Computed values

According to optB88-vdW, TiLi₂O₃ [C2/c] (remark: doubtful) has a hole effective mass (harmonic mean over directions) of 1.291 m0. According to LAK, calcite CaCO₃ [R3̄c] (under +2.25% shear between [11̄00] and [0001]) (remark: doubtful) has a hole effective mass (harmonic mean over directions) of 2.648 m0. According to DFT-PBE, PbHg4S5 [Imm2] (+2% biaxial strain in the (100) plane, other dimensions held) has a hole effective mass (harmonic mean over directions) of 1.597 m0, an E(ε) − E(0) of 6.856 meV/atom and a ⟨σ_∥⟩ (tension positive) of 1.828 GPa. At the DFT-PBEsol level, AlGaIn₂As₃P [Cm] ((001)-plane biaxial strain: +2.4%) (remark: doubtful: the gap is so narrow that the bands may be inverted) shows a hole effective mass (harmonic mean over directions) of 0.071 m0. At the r2SCAN+D3(BJ) level, HgPbTe₂ [R3m] ((0001)-plane biaxial strain: +1.2%) shows a hole effective mass (harmonic mean over directions) of 0.441 m0, an E(ε) − E(0) of 1.936 meV/atom and a ⟨σ_∥⟩ (tension positive) of 0.681 GPa. According to DFT-PBEsol, Ge₂SnN₄ [Pm] (remark: doubtful) has a hole effective mass (harmonic mean over directions) of 2.924 m0. According to DFT-PBEsol, ordered Hf₀.₅Ti₀.₅O₂ [C2/m] (-1.5% uniaxial strain parallel to [010]) (remark: doubtful) has a hole effective mass (harmonic mean over directions) of 1.116 m0. According to DFT-PBE, Zn₃Mg₂S₄Se [R3m] has a hole effective mass (harmonic mean over directions) of 0.410 m0. According to vdW-DF-cx, Al₂Ga₂InP₅ [Imm2] ((010)-plane biaxial strain: -3.6%) has a hole effective mass (harmonic mean over directions) of 0.268 m0, an E(ε) − E(0) of 28.80 meV/atom and a ⟨σ_∥⟩ (tension positive) of -5.969 GPa. According to PBE+D3(BJ), AuAgBrI [P3m1] (remark: doubtful: the gap is so narrow that the bands may be inverted) has a hole effective mass (harmonic mean over directions) of 0.555 m0. At the DFT (LDA) level, CsPbBr3 [Amm2] (+2.4% uniaxial strain along [010], other dimensions held) shows a hole effective mass (harmonic mean over directions) of 0.211 m0. As measured, unstrained CsPbBr3 (Pnma) has a hole mass of 0.26 m_e (angle-resolved photoelectron spectroscopy). At the r2SCAN+rVV10 level, tetragonal ReCsO₄ [I4₁/amd] (remark: doubtful) shows a hole effective mass (harmonic mean over directions) of 3.324 m0. According to DFT-r2SCAN, NbTaScYO₈ [P2] (-3.6% uniaxial strain parallel to [001]) has a hole effective mass (harmonic mean over directions) of 1.862 m0, an E(ε) − E(0) of 11.24 meV/atom and a uniaxial stress (tension positive) of -7.878 GPa. At the PBE+D3 level, In5GaAs2P4 [P1] (-3% uniaxial strain along [010]) shows a hole effective mass (harmonic mean over directions) of 0.101 m0. At the WC level, Mg₂GeSiO₆ [Cc] shows a hole effective mass (harmonic mean over directions) of 2.296 m0. At the DFT-PBEsol level, Y2GaVO7 [Cm] (-1.5% uniaxial strain along [010]) (remark: doubtful) shows a hole effective mass (harmonic mean over directions) of 4.180 m0. At the r2SCAN+rVV10 level, WZrLi₂O₆ [P4/m] (remark: doubtful) shows a hole effective mass (harmonic mean over directions) of 1.780 m0. According to PBEsol+D3(BJ), GeSi₂N₄ [Cc] ((001)-plane biaxial strain: +1%) (remark: doubtful) has a hole effective mass (harmonic mean over directions) of 1.270 m0. At the DFT-PBE level, Cu2InAlO4 [P2/m] shows a hole effective mass (harmonic mean over directions) of 1.160 m0. According to DFT-PBEsol, ZnSi2O5 [Cmcm] (remark: doubtful) has a hole effective mass (harmonic mean over directions) of 3.241 m0. According to PBE+rVV10L, PtZrS₄ [P2/m] ((100)-plane biaxial strain: -3%) has a hole effective mass (harmonic mean over directions) of 0.536 m0. At the DFT-PBE level, Al₃Ga₂P₃As₂ [R3m] ((0001)-plane biaxial strain: +1.5%) shows a hole effective mass (harmonic mean over directions) of 0.216 m0, an E(ε) − E(0) of 4.902 meV/atom and a ⟨σ_∥⟩ (tension positive) of 2.403 GPa. At the DFT-PBEsol level, α-GaAsO4 [P3121] (+3% biaxial strain in the (11-20) plane) (remark: doubtful) shows a hole effective mass (harmonic mean over directions) of 3.275 m0. According to DFT-r2SCAN, MgZnO2 [P3m1] has a hole effective mass (harmonic mean over directions) of 1.280 m0.